DFT results

At the r2SCAN+rVV10 level, PbHg3S2Te2 [R3m] shows a volume of 32.1 Å3/atom.
According to DFT-HSE06, CaPt2SiGe [I4mm] has a volume of 18.1 Å3/atom.
At the PET-OMAD-S+D3(BJ) (machine-learned potential) level, KNaCu2Se2 [P-3m1] (-3% biaxial strain in the (0001) plane) shows a volume of 19.3 Å3/atom.
At the DFT-r2SCAN level, LaTaSbO [P4/nmm] shows a volume of 21.5 Å3/atom.
According to PET-OMAD-S (machine-learned potential), Nb2WAl [Fm-3m] has a volume of 16.5 Å3/atom.
At the DFT-r2SCAN level, Ti3MoCN3 [Pmm2] shows a volume of 9.8 Å3/atom.
At the vdW-DF-cx level, V2WRh [P4/mmm] shows a volume of 13.9 Å3/atom.
According to DFT-PBEsol, Ga4Ge2TeSe [I-4] has a volume of 24.9 Å3/atom.
At the DFT-PBEsol level, VRuO4 [Cmmm] shows a volume of 9.9 Å3/atom.
According to DFT-r2SCAN, Mg2NbN3 [C2/c] has a volume of 12.3 Å3/atom.
According to DFT (LDA), bronze-phase TiO2 (+1.5% uniaxial strain along [001]) has a volume of 11.6 Å3/atom. In experiments on unstrained TiO2 (P42/mnm), the volume is 10.39 Å³/atom (diffraction).
At the vdW-DF2 level, Cu2CdSnTe2S2 [Fmm2] shows a volume of 28.9 Å3/atom.
According to LC-ωPBE, Y2Sc3N5 [C2/m] has a volume of 12.6 Å3/atom.
According to DFT-r2SCAN, Y3Rh2Ag [P4/mmm] has a volume of 21.3 Å3/atom.
At the DFT-HSE06 level, cubic perovskite SrFeO3 [Pm-3m] (+4.5% uniaxial strain along [001]) shows a volume of 11.5 Å3/atom.
At the DFT-HSE06 level, Sb4AlNAs4 [I-4] shows a volume of 24.5 Å3/atom.
At the DFT-r2SCAN level, NaCaP [P4/nmm] shows a volume of 22.9 Å3/atom.
According to MACE-MPA-0 (machine-learned potential), In4Se3S2 [C2/m] has a volume of 26.3 Å3/atom.
At the DFT-r2SCAN level, AlBN2 [P-4m2] shows a volume of 8.0 Å3/atom.
According to r2SCAN+SOC, beta-Ti3Au has a volume of 16.4 Å3/atom. Experimentally, it has a volume of 16.54 Å³/atom (diffraction).
At the optB88-vdW level, Hf2Ti2CN [Cmmm] shows a volume of 14.2 Å3/atom.
According to DFT-r2SCAN, CdZnSnSe4 [I-4] (-1% biaxial strain in the (001) plane) has a volume of 27.2 Å3/atom.
According to DFT-r2SCAN, Na2SrPbCl6 [R3] has a volume of 28.6 Å3/atom.
At the DFT-HSE06 level, Zr2S [P-3m1] shows a volume of 20.0 Å3/atom.